Q: What does r2SCAN give for BPt₃Y [P4mm]?
A: The resistivity × MFP, worst axis is 26.0 ×10⁻¹⁶ Ω m².

Task: estimate the r2SCAN result for La2Pt4Ge3P [Pm].
Answer: bare conduction-electron plasma energy Ep 4.47 eV, minimum unscreened plasma energy over polarizations 3.29 eV, first (lowest) plasmon energy 15.22 eV, plasmonic figure of merit −ε′/ε″ at 633 nm 0.13, solar energy absorption of an opaque layer 45 % and visible transmittance T_vis at a film thickness of 10 nm 38 %

Q: What does r2SCAN give for NbRuTa₁₄ [Cmmm]?
A: The bulk modulus K is 208 GPa.

Q: What does r2SCAN give for B₂CoMn [P2₁/m]?
A: The d ln μ/d ln V of the magnetic moment μ is 1.77 and the incompressibility K is 256 GPa.

Q: What does r2SCAN give for KO₈PSb₂ [C2/c]?
A: The r²SCAN bandgap excluding SOC is 3.29 eV.

Task: estimate the r2SCAN+rVV10 result for Ba₂Te₃ [P1̄].
Answer: electron effective mass mn* (density of states) 1.2 m_e, effective density of states for electrons at room temperature 3.5e+19 cm^-3, energy separation to the next conduction band 1.35 eV, hole effective mass mp* 0.77 m_e, hole density-of-states effective mass 1.4 m_e and effective DOS Nv (T = 300 K) 4.3e+19 cm^-3

Task: estimate the r2SCAN result for Ge₂NY₄ [I4/mmm].
Answer: atomic volume 22.8 Å³/atom

Task: estimate the r2SCAN result for LaO₄Ta [P2₁/c].
Answer: modulus of rigidity (G) 63.2 GPa, Young's modulus (Y) 164 GPa, lateral contraction ratio ν 0.30, density 7.54 g/cm³, incompressibility K 99.0 GPa and Ranganathan–Ostoja-Starzewski anisotropy index 6.6

Task: estimate the r2SCAN result for Al₃Ca₂Cu₇ [P2/m].
Answer: minimum copper–aluminum bond distance d_min 2.50 Å, first-neighbor distance r(Cu–Cu) 2.52 Å and minimum calcium–copper bond distance d_min 2.93 Å

Task: estimate the r2SCAN result for CrMo₇ [R3̄m].
Answer: total magnetic moment per atom 0.00 Bohr magnetons per atom

Task: estimate the r2SCAN result for Rb2PbO3 [Cmc21].
Answer: hole effective mass along [001] 3.6 m_e, hole effective mass along a 36 m_e and b-axis hole effective mass 43 m_e

Task: estimate the r2SCAN result for Au₃La₂Rh [Pmm2].
Answer: real dielectric function ε1(633 nm) 0.42 and imaginary part of the dielectric constant at a wavelength of 633 nm 16

Q: What does r2SCAN give for AsOYZn [P4/nmm]?
A: The bulk modulus K is 83 GPa.

Q: What does r2SCAN+rVV10 give for Rb₂SeTe₃Y₂ [P3m1]?
A: The atomic volume is 35.0 Å³/atom.

Task: estimate the r2SCAN result for MgNi3Rh3P4 [P-6m2].
Answer: ε2^inter(3 eV) 12 and ε2^inter(5 eV) 8.8

Q: What does r2SCAN give for Ge₃InSr₂Zn₄ [P4̄m2]?
A: The bulk modulus K is 62 GPa.

Task: estimate the r2SCAN result for V4CrNi [P4/mmm].
Answer: total magnetic moment per atom 0.00 Bohr magnetons per atom

Task: estimate the r2SCAN+U result for KFePdF6 [P312].
Answer: effective DOS Nv (T = 300 K) 1.1e+21 cm^-3, VB1–VB2 splitting in the spin channel of the VBM 0.00 eV and energy separation between the spin-up and spin-down valence-band maxima 0.31 eV

Task: estimate the r2SCAN shifted to the HSE06 gap result for ferruccite (BF₄Na) [Cmcm].
Answer: zero-frequency electronic refractive index 1.32, high-frequency dielectric constant 1.74, real part of the complex refractive index at 589 nm 1.32, long-wavelength birefringence 0.005, Δn at 589 nm 0.005 and Abbe no. 160
As measured, it has a refractive index of 1.3068 (at 589 nm, greatest principal value, optical mineralogy).

Q: What does r2SCAN give for La6Pt4Sn [Cmcm]?
A: The calculated bandgap is 0.00 eV.

Q: What does HSE06 give for AuSe₂Y [Ama2]?
A: The calculated Eg^dir is 1.61 eV, the calculated band gap in the presence of spin-orbit coupling is 1.50 eV and the calculated SOC-corrected minimum direct gap is 1.57 eV.

Q: What does r2SCAN shifted to the HSE06 gap give for Na3WH8 [I-42m]?
A: The zero-frequency electronic refractive index is 1.83, the high-frequency dielectric constant is 3.36, the real part of the complex refractive index at 589 nm is 1.91, the long-wavelength birefringence is 0.026, the Δn at 589 nm is 0.090 and the photon energy hν at the 1 per micron onset of direct absorption is 2.74 eV.

Q: What does r2SCAN give for ZrNiSi [Pnma]?
A: The Drude plasma energy ħΩ_p is 1.19 eV, the r.m.s. Fermi speed is 2.44 ×10⁵ m/s, the ρ·λ is 93.9 ×10⁻¹⁶ Ω m², the ωp,min is 1.03 eV, the largest principal plasma frequency is 1.31 eV and the ρλ product along the best axis is 76.4 ×10⁻¹⁶ Ω m².

Q: What does r2SCAN+rVV10 give for Ba₂InIrN [P4/mmm]?
A: The orbital-resolved DOS at EF for Ba 5d (eV⁻¹ per Ba atom) is 0.32, the orbital-resolved DOS at EF for Ir 5d (eV⁻¹ per Ir atom) is 0.46, the orbital-resolved DOS at EF for In 5s (eV⁻¹ per In atom) is 0.052, the orbital-resolved DOS at EF for In 5p (eV⁻¹ per In atom) is 0.79 and the orbital-resolved DOS at EF for N 2p (eV⁻¹ per N atom) is 0.19.